Relaxed structures from a DFT study of Fe on Si's site in Si (Fd-3m)

They can include metastable forms and reference structures, such as a clean host or a free molecule. Learned potentials proposed many of the starting structures, and made any amorphous part.

A periodic cell (FeSi53, net moment 4 μB), relaxed in HSE06:
54
Lattice="8.1665 -8.1665 0 8.1665 0 8.1665 0 -8.1665 8.1665" pbc="T T T"
Si 4.771 -3.395 2.049
Si 7.478 -6.104 2.148
Si 2.067 -0.683 2.149
Si 8.836 -10.215 3.432
Si 6.114 -7.495 3.433
Si 3.404 -4.761 3.405
Si 7.491 -8.841 4.788
Si 4.762 -6.116 4.774
Si 10.223 -6.111 4.79
Si 2.049 -3.405 4.774
Si 7.493 -3.383 4.773
Si 4.783 -0.673 4.773
Si 8.869 -12.933 6.13
Si 6.128 -10.205 6.146
Si 11.579 -10.202 6.132
Si 3.402 -7.461 6.129
Si 8.856 -7.477 6.143
Si 6.131 -4.754 6.132
Si 7.511 -11.565 7.483
Si 4.768 -8.821 7.482
Si 10.22 -8.841 7.492
Si 2.05 -6.12 7.486
Si 7.492 -6.112 7.492
Si 12.944 -6.129 7.485
Si 4.77 -3.395 7.495
Si 10.204 -3.387 7.486
Si 7.486 -0.675 7.478
Si 6.162 -12.948 8.831
Si 11.573 -12.928 8.818
Si 3.386 -10.169 8.832
Si 14.301 -10.197 8.819
Fe 8.848 -15.652 8.886
Si 8.859 -10.204 8.858
Si 6.13 -7.473 8.857
Si 11.581 -7.481 8.857
Si 8.851 -4.749 8.857
Si 10.23 -11.569 10.197
Si 7.499 -8.834 10.204
Si 12.948 -8.848 10.198
Si 4.766 -6.103 10.198
Si 10.213 -6.118 10.202
Si 7.484 -3.382 10.198
Si 11.597 -15.622 11.598
Si 8.878 -12.906 11.596
Si 14.3 -12.918 11.571
Si 6.138 -10.195 11.568
Si 11.579 -10.2 11.571
Si 8.856 -7.477 11.576
Si 12.94 -11.558 12.932
Si 10.22 -8.837 12.931
Si 7.495 -6.114 12.931
Si 14.305 -15.653 14.291
Si 11.585 -12.913 14.312
Si 8.848 -10.192 14.293

A periodic cell (FeSi53, charge -4, net moment 4 μB), relaxed in DD-RSH-CAM:
54
Lattice="8.1665 -8.1665 0 8.1665 0 8.1665 0 -8.1665 8.1665" pbc="T T T"
Si 4.756 -3.411 2.01
Si 7.455 -6.101 2.059
Si 2.064 -0.713 2.06
Si 8.87 -10.217 3.402
Si 6.117 -7.462 3.401
Si 3.39 -4.775 3.409
Si 7.49 -8.842 4.727
Si 10.195 -6.138 4.726
Si 7.5 -3.406 4.748
Si 4.761 -0.665 4.748
Si 4.752 -6.154 4.751
Si 2.013 -3.413 4.752
Si 8.877 -12.942 6.123
Si 6.127 -10.206 6.117
Si 11.574 -10.225 6.128
Si 3.39 -7.456 6.123
Si 8.842 -7.49 6.133
Si 6.107 -4.76 6.128
Si 2.053 -6.114 7.448
Si 7.457 -0.708 7.436
Si 7.492 -11.582 7.462
Si 10.207 -8.858 7.463
Si 4.749 -8.841 7.462
Si 7.475 -6.126 7.464
Si 12.93 -6.142 7.462
Si 4.756 -3.41 7.494
Si 10.191 -3.403 7.462
Si 11.555 -12.945 8.812
Si 14.293 -10.206 8.81
Fe 8.836 -15.664 8.855
Si 6.119 -12.938 8.858
Si 3.395 -10.214 8.859
Si 8.849 -10.218 8.854
Si 6.114 -7.485 8.854
Si 11.566 -7.501 8.853
Si 8.832 -4.766 8.853
Si 10.207 -11.595 10.183
Si 12.947 -8.855 10.181
Si 7.484 -8.849 10.184
Si 4.736 -6.127 10.183
Si 10.196 -6.137 10.183
Si 7.477 -3.387 10.181
Si 11.566 -15.687 11.57
Si 8.813 -12.931 11.572
Si 14.29 -12.94 11.557
Si 6.12 -10.212 11.574
Si 11.56 -10.209 11.556
Si 8.839 -7.493 11.579
Si 12.924 -11.575 12.897
Si 10.203 -8.857 12.92
Si 7.477 -6.129 12.92
Si 14.285 -15.694 14.288
Si 11.556 -12.943 14.285
Si 8.804 -10.215 14.288

A periodic cell (FeSi53, charge -3, net moment 3 μB), relaxed in DD-RSH-CAM:
54
Lattice="8.1665 -8.1665 0 8.1665 0 8.1665 0 -8.1665 8.1665" pbc="T T T"
Si 4.764 -3.402 2.025
Si 7.456 -6.088 2.061
Si 2.079 -0.712 2.062
Si 8.882 -10.206 3.411
Si 6.127 -7.45 3.408
Si 3.398 -4.767 3.414
Si 7.493 -8.838 4.739
Si 10.207 -6.126 4.74
Si 4.756 -6.145 4.76
Si 2.021 -3.409 4.762
Si 7.505 -3.397 4.76
Si 4.771 -0.66 4.759
Si 8.884 -12.938 6.129
Si 6.131 -10.202 6.122
Si 11.579 -10.217 6.129
Si 3.395 -7.451 6.13
Si 8.85 -7.483 6.13
Si 6.114 -4.755 6.129
Si 7.492 -11.583 7.469
Si 10.211 -8.85 7.473
Si 4.753 -8.84 7.47
Si 2.048 -6.12 7.464
Si 7.484 -6.12 7.473
Si 12.944 -6.13 7.468
Si 4.763 -3.403 7.503
Si 10.202 -3.386 7.47
Si 7.478 -0.688 7.454
Si 11.559 -12.942 8.814
Si 14.302 -10.195 8.812
Fe 8.844 -15.657 8.889
Si 6.117 -12.924 8.868
Si 3.412 -10.214 8.868
Si 8.851 -10.216 8.853
Si 6.118 -7.48 8.853
Si 11.576 -7.488 8.85
Si 8.845 -4.755 8.852
Si 10.209 -11.592 10.195
Si 7.49 -8.843 10.194
Si 12.955 -8.842 10.193
Si 4.742 -6.124 10.196
Si 10.206 -6.128 10.194
Si 7.491 -3.374 10.193
Si 11.571 -15.683 11.578
Si 8.816 -12.928 11.58
Si 14.298 -12.929 11.557
Si 6.129 -10.204 11.579
Si 11.569 -10.204 11.559
Si 8.846 -7.485 11.58
Si 12.932 -11.569 12.91
Si 10.212 -8.849 12.926
Si 7.483 -6.119 12.928
Si 14.297 -15.686 14.293
Si 11.565 -12.931 14.292
Si 8.813 -10.203 14.291

A periodic cell (FeSi53, charge +1, net moment 1 μB), relaxed in DD-RSH-CAM:
54
Lattice="8.1665 -8.1665 0 8.1665 0 8.1665 0 -8.1665 8.1665" pbc="T T T"
Si 7.384 -6.033 2.143
Si 4.772 -3.395 2.064
Si 2.161 -0.751 2.139
Si 8.841 -10.207 3.425
Si 6.096 -7.495 3.44
Si 3.398 -4.763 3.413
Si 7.495 -8.831 4.775
Si 4.754 -6.107 4.79
Si 10.217 -6.122 4.775
Si 2.056 -3.397 4.78
Si 7.486 -3.392 4.779
Si 4.789 -0.682 4.786
Si 8.832 -12.923 6.13
Si 6.134 -10.2 6.127
Si 11.573 -10.194 6.148
Si 3.411 -7.511 6.129
Si 8.856 -7.477 6.136
Si 6.136 -4.76 6.149
Si 2.122 -6.054 7.42
Si 7.423 -0.735 7.416
Si 7.497 -11.549 7.488
Si 4.793 -8.835 7.49
Si 10.209 -8.834 7.493
Si 7.502 -6.119 7.493
Si 12.919 -6.117 7.49
Si 4.771 -3.393 7.493
Si 10.217 -3.405 7.489
Si 6.115 -12.908 8.826
Si 3.431 -10.212 8.826
Fe 8.848 -15.647 8.919
Si 11.589 -12.917 8.86
Si 8.858 -10.202 8.855
Si 14.287 -10.204 8.86
Si 6.146 -7.478 8.858
Si 11.566 -7.476 8.858
Si 8.852 -4.752 8.855
Si 10.215 -11.562 10.204
Si 7.503 -8.84 10.206
Si 12.927 -8.835 10.204
Si 4.787 -6.117 10.204
Si 10.209 -6.113 10.205
Si 7.499 -3.389 10.204
Si 11.614 -15.622 11.603
Si 8.874 -12.912 11.591
Si 14.303 -12.913 11.57
Si 6.145 -10.193 11.577
Si 11.578 -10.206 11.572
Si 8.856 -7.477 11.569
Si 12.94 -11.56 12.928
Si 10.213 -8.839 12.914
Si 7.499 -6.114 12.915
Si 14.297 -15.609 14.292
Si 11.578 -12.92 14.293
Si 8.881 -10.201 14.295

A periodic cell (FeSi53, charge +1, net moment 3 μB), relaxed in DD-RSH-CAM:
54
Lattice="8.1665 -8.1665 0 8.1665 0 8.1665 0 -8.1665 8.1665" pbc="T T T"
Si 4.772 -3.393 2.061
Si 7.382 -6.026 2.184
Si 2.148 -0.778 2.183
Si 8.824 -10.23 3.432
Si 6.095 -7.508 3.435
Si 3.403 -4.762 3.399
Si 7.496 -8.835 4.78
Si 4.758 -6.105 4.779
Si 10.216 -6.118 4.782
Si 2.06 -3.411 4.78
Si 7.484 -3.379 4.777
Si 4.784 -0.681 4.776
Si 8.871 -12.928 6.139
Si 6.131 -10.202 6.128
Si 11.571 -10.192 6.128
Si 3.409 -7.458 6.134
Si 8.855 -7.477 6.136
Si 6.14 -4.761 6.129
Si 7.517 -11.545 7.476
Si 4.79 -8.813 7.474
Si 10.214 -8.836 7.49
Si 2.095 -6.082 7.495
Si 7.498 -6.117 7.489
Si 12.921 -6.132 7.482
Si 4.768 -3.397 7.47
Si 10.203 -3.411 7.483
Si 7.417 -0.741 7.476
Si 6.137 -12.92 8.79
Si 11.595 -12.904 8.829
Si 3.415 -10.193 8.789
Si 14.268 -10.23 8.845
Fe 8.846 -15.652 8.901
Si 8.86 -10.195 8.858
Si 6.141 -7.473 8.858
Si 11.57 -7.481 8.859
Si 8.85 -4.758 8.858
Si 10.236 -11.55 10.195
Si 7.505 -8.831 10.206
Si 12.927 -8.85 10.201
Si 4.785 -6.096 10.193
Si 10.209 -6.12 10.206
Si 7.483 -3.402 10.202
Si 11.607 -15.604 11.586
Si 8.895 -12.898 11.585
Si 14.304 -12.923 11.584
Si 6.143 -10.189 11.564
Si 11.575 -10.197 11.585
Si 8.856 -7.476 11.578
Si 12.941 -11.559 12.929
Si 10.221 -8.824 12.938
Si 7.508 -6.113 12.939
Si 14.304 -15.635 14.295
Si 11.582 -12.918 14.293
Si 8.868 -10.192 14.299

A periodic cell (FeSi53, net moment 4 μB), relaxed in DD-RSH-CAM:
54
Lattice="8.1665 -8.1665 0 8.1665 0 8.1665 0 -8.1665 8.1665" pbc="T T T"
Si 4.764 -3.403 2.03
Si 7.446 -6.082 2.161
Si 2.086 -0.718 2.161
Si 8.823 -10.226 3.421
Si 6.103 -7.507 3.42
Si 3.403 -4.765 3.395
Si 7.482 -8.848 4.779
Si 4.757 -6.129 4.759
Si 10.215 -6.119 4.779
Si 2.037 -3.412 4.758
Si 7.487 -3.392 4.76
Si 4.774 -0.679 4.759
Si 8.865 -12.932 6.112
Si 6.119 -10.216 6.132
Si 11.576 -10.218 6.111
Si 3.402 -7.464 6.112
Si 8.849 -7.485 6.132
Si 6.115 -4.755 6.113
Si 7.511 -11.567 7.471
Si 10.218 -8.855 7.471
Si 4.768 -8.823 7.467
Si 2.062 -6.106 7.46
Si 7.478 -6.116 7.47
Si 12.93 -6.146 7.471
Si 4.764 -3.401 7.489
Si 10.187 -3.4 7.474
Si 7.464 -0.698 7.457
Si 6.151 -12.955 8.804
Si 11.574 -12.929 8.809
Si 3.381 -10.179 8.805
Si 8.854 -10.203 8.848
Si 14.289 -10.209 8.812
Si 6.127 -7.478 8.846
Si 11.564 -7.49 8.847
Si 8.842 -4.769 8.846
Fe 8.843 -15.657 8.875
Si 10.224 -11.572 10.185
Si 12.933 -8.856 10.186
Si 7.489 -8.842 10.198
Si 4.763 -6.11 10.189
Si 10.207 -6.125 10.202
Si 7.478 -3.397 10.186
Si 11.595 -15.629 11.589
Si 8.873 -12.907 11.588
Si 14.294 -12.927 11.563
Si 6.126 -10.207 11.556
Si 11.569 -10.206 11.562
Si 8.848 -7.486 11.569
Si 12.93 -11.568 12.919
Si 10.212 -8.844 12.926
Si 7.487 -6.123 12.925
Si 14.291 -15.669 14.274
Si 11.576 -12.92 14.302
Si 8.833 -10.206 14.275
